First-principles data

We ran r²SCAN on Bi2CN2O2 (space group P-3m1) and found that its E_form is -0.56 eV atom⁻¹.

When rhombohedral Ti3Cr2C2N3 (space group R3m, #160) is calculated with r2SCAN-L, the density of states within about 0.2 eV of the Fermi energy is 0.403 states/eV per atom, the electron spin polarization in an energy window around EF is 24.38 % and the largest single-site spin moment (m_max) is 2.502 μ_B.

When triclinic C20H8Br2Mn2O8S2 (space group P-1, #2) is calculated with r2SCAN+rVV10, the VRH shear modulus G is 5.90 GPa, the polycrystalline Young's modulus (Hill) is 15.37 GPa and the Hill-averaged Poisson ratio is 0.303.

When orthorhombic Hf2Rh2Zn (space group Immm, #71) is calculated with r²SCAN, the cell volume per atom is 17.2 A^3/atom.

We ran GGA-PBE on tetragonal LaYMn4Si4 (space group P4/mmm, #123) and found that its lattice parameter along the a axis is 3.946 angstrom and its unit-cell edge length c is 10.51 angstrom.

When rhombohedral CoPd2PtTe6 (space group R-3, #148) (P = 0.5 GPa) is calculated with HSE12s, the cell volume per atom is 22.7 A^3/atom.

When a sheet of Sn4Se3Te (+1.5% biaxial strain in its plane) is calculated with GGA-PBEsol, the E_vac − E_CBM is 3.59 eV.

Measurements on Cu2SiSe3 (β, monoclinic, Cc) find a density of 5.15 g/cm³. We ran r²SCAN on monoclinic Cu2SiSe3 (space group Cm, #8) (Cm configuration) and found that its density is 5.180 g cm⁻³, its mean nearest-neighbor separation is 2.311 angstrom, its lattice parameter along the a axis is 6.794 angstrom, its b-axis lattice constant is 11.73 angstrom, its unit-cell edge length c is 6.697 angstrom and its β (conventional cell) is 109.7 deg.

We ran PET-OMat-S (machine-learned potential) on rhombohedral SnSi8C (space group R3m, #160) and found that its compression modulus is 81 GPa.

We ran HSE06 on tetragonal ordered Sn0.5Ge0.5Si2N4 (space group I-4, #82) and found that its θD^el is 782.8 K.

When tetragonal Mg3ZnN2O (space group P4/mmm, #123) is calculated with TM, the cell volume per atom is 11.1 A^3/atom.

We ran GLLB-SC on rhombohedral C4F6 (space group R-3m, #166) (P = 3 GPa) and found that its calculated minimum vertical band gap is 9.124 eV.

When cubic TaMoNiAl (space group F-43m, #216) is calculated with PET-OMat-S (machine-learned potential), the compression modulus is 184 GPa.

When tetragonal Ba2Mg4GaSn3 (space group P-4m2, #115) is calculated with optB88-vdW, the density of states within about 0.2 eV of the Fermi energy is 0.379 states/eV per atom.

We ran GGA-PBEsol on rhombohedral ordered Mg0.5Zn0.5S0.5Se0.5 (space group R3m, #160) and found that its cell volume per atom is 22.5 A^3/atom.

When trigonal ordered Cd0.125Hg0.375Zn0.5Se (space group P3m1, #156) ((10-10) plane strained biaxially by -0.8%) is calculated with MACE-MPA-0 (machine-learned potential), the cell volume per atom is 26.9 A^3/atom.

When hexagonal Ba2PtNiSb2 (space group P-6m2, #187) is calculated with HSE06, the density of states within about 0.2 eV of the Fermi energy is 0.572 states/eV per atom, the electron spin polarization in an energy window around EF is -29.87 % and the largest single-site spin moment (m_max) is 0.179 μ_B.

Experiment gives unstrained ZnTiO3 (R-3) a band gap of 3.1 eV. When ilmenite-type ZnTiO3 (space group R-3) (-1% uniaxial strain along [0001]) is calculated with revTPSS, the calculated minimum vertical band gap is 3.306 eV.

When monoclinic Ag2CdSiSe3Te (space group Cm, #8) (P = 0.5 GPa) is calculated with r2SCAN-L, the average electron effective mass is 0.11 m0.

When monoclinic Al2Ti2O7 (space group C2/c, #15) (+0.75% [001] uniaxial strain) is calculated with GGA-PBEsol, the cell volume per atom is 11.9 A^3/atom.

As measured, C4H5N3O2 (P1) at ambient pressure has a volume of 9.69 Å³/atom (105 K, diffraction). We ran PBEsol+D3(BJ) on triclinic C4H5N3O2 (space group P1, #1) (P = 2 GPa) and found that its cell volume per atom is 8.2 A^3/atom.

We ran r2SCAN+D3(BJ) on trigonal NbSn3SSe7 (space group P3m1, #156) and found that its E_form is -0.56 eV atom⁻¹.

In the lab, unstrained TaP (NbAs type, I41md) shows a = 3.319, c = 11.341 Å and a density of 10.9 g/cm³. When TaP (space group I41md) (-1.5% biaxial strain in the (100) plane) is calculated with r²SCAN, the unit-cell edge length c is 11.25 angstrom, the density is 11.36 g cm⁻³, the mean nearest-neighbor separation is 2.510 angstrom, the shortest P–neighbor distance in the first coordination shell is 2.500 angstrom, the longest center-to-vertex distance in the P coordination polyhedron is 2.525 angstrom and the strain along the (100) plane normal is 1.317 %.

We ran OFR2 on monoclinic Zr3TaC2 (space group Pm, #6) and found that its calculated band gap is 0.00 eV.

We ran mTASK on In3AlP2Sb2 (space group P3m1) (+1% biaxial strain in the (10-10) plane) (remark: doubtful: so small a gap may close between the k-points) and found that its 50th-percentile optical transition energy is 4.440 eV.

We ran HSE06 on hexagonal TiPt7 (space group P-6m2, #187) and found that its E_form is -0.46 eV atom⁻¹.

When rhombohedral Ni4GeS4Se (space group R3m, #160) is calculated with PET-OMat-S (machine-learned potential), the compression modulus is 101 GPa.

When cubic Ni6BBi2 (space group Fm-3m, #225) is calculated with GGA-PBEsol, the Hill-averaged Poisson ratio is 0.419, the polycrystalline longitudinal sound velocity is 4.142 km s⁻¹, the aggregate shear-wave velocity VS is 1.546 km s⁻¹ and the θD^el is 223.4 K.

When orthorhombic Ti7W5 (space group Cmmm, #65) ((001) plane strained biaxially by +3%) is calculated with PET-MAD-S 1.6 (machine-learned potential), the energy relative to the unstrained structure is 16.06 meV per atom and the average in-plane normal stress (+ tensile, − compressive) is 5.348 GPa.

When trigonal Zr3NbMg2C2 (space group P3m1, #156) is calculated with GGA-PBEsol, the cell volume per atom is 17.8 A^3/atom.

Experiment gives Si0.5Ge0.5 (alloy, amorphous) an optical gap of 1.43 eV (film, hydrogenated a-Si,Ge:H, about 50 at.% Ge, magnetron sputtered, Tauc plot). When orthorhombic ordered Si0.5Ge0.5 (space group Pnnm, #58) is calculated with LDA, the calculated band gap is 0.46 eV.

When trigonal CuZnSi2O6 (space group P3m1, #156) is calculated with PBEsol+SOC, the net magnetization is 0.10 μB/atom.